Simulation summary

CdSe$_2$Te$_4$Zn$_5$ (space group P3m1)
functional: PBEsol0
calculated E$_g$ (direct): 1.755 eV

CdS$_2$Se$_2$Zn$_3$ (space group Pmm2)
functional: HSE12s
calculated E$_g$ (direct): 2.357 eV
hole conductivity effective mass (directional harmonic mean): 0.403 m_e
VRH shear modulus G: 27.31 GPa
E$_{VRH}$: 71.96 GPa
isotropic Poisson ratio (VRH): 0.317
isotropic aggregate V$_P$: 4.599 km s⁻¹

Be$_2$S$_3$Te$_2$Zn$_3$ (space group R3m)
functional: B3LYP
calculated E$_g$ (direct): 1.887 eV

AlNO$_8$Sc$_4$Si (space group P2$_1$/c), constrained to the Y$_4$AlSiNO$_8$ lattice
functional: DFT-HSE06
calculated E$_g$ (direct): 5.112 eV

PbPdTi (space group F$\bar{4}$3m)
functional: DFT-HSE06
calculated E$_g$ (direct): 1.525 eV
VRH shear modulus G: 42.51 GPa
E$_{VRH}$: 114.4 GPa
stiffness matrix element C11: 166.4 GPa
stiffness matrix element C12: 102.3 GPa
stiffness matrix element C44: 51.34 GPa

chalcopyrite AgAlS2 (space group I-42d), at 1 GPa
functional: DFT-HSE06
calculated E$_g$ (direct): 3.226 eV
experiment: AgAlS2 (I-42d) at ambient pressure: band gap = 3.13 eV (single crystal, room-temperature gap)

AcBiCd$_2$O$_6$ (space group R3), -2.4% (0001) biaxial strain
functional: MGGAC
calculated E$_g$ (direct): 1.882 eV

AlCuTe$_2$ (space group I$\bar{4}$2d), [100] axis strained uniaxially by -1.6%
functional: HSE12s
calculated E$_g$ (direct): 2.365 eV
experiment: unstrained AlCuTe2 (I-42d): band gap = 2.06 eV

cubic perovskite AlLaO$_3$
functional: HSE06@PBE
calculated E$_g$ (direct): 5.338 eV
experiment: AlLaO3 (perovskite, R-3c): band gap = 5.6 eV

TiNBr (space group R-3m), +1.5% biaxial strain in the (0001) plane
functional: TASK
calculated E$_g$ (direct): 1.801 eV

Cd$_2$OTe (space group I$\bar{4}$2d), -0.75% (100) biaxial strain
functional: DFT-r2SCAN
remark: doubtful: the gap is so narrow that the bands may be crossed or inverted
calculated E$_g$ (direct): 0.173 eV

Cd$_6$SSe$_2$Te$_3$ (space group Pm)
functional: DFT-PBEsol
calculated E$_g$ (direct): 0.374 eV

C13H6S12 (space group P-1), at 0.5 GPa
functional: HSE12
calculated E$_g$ (direct): 2.305 eV
hole conductivity effective mass (directional harmonic mean): 1.122 m_e

PbMgLa2O5 (space group Immm)
functional: DFT-HSE06
calculated E$_g$ (direct): 3.244 eV

Pb2Cd6Se7S (space group Cm)
functional: mBJ
calculated E$_g$ (direct): 1.559 eV

GeO$_8$Zr$_3$ (space group I$\bar{4}$2m)
functional: DFT-HSE06
calculated E$_g$ (direct): 5.981 eV
hole conductivity effective mass (directional harmonic mean): 1.911 m_e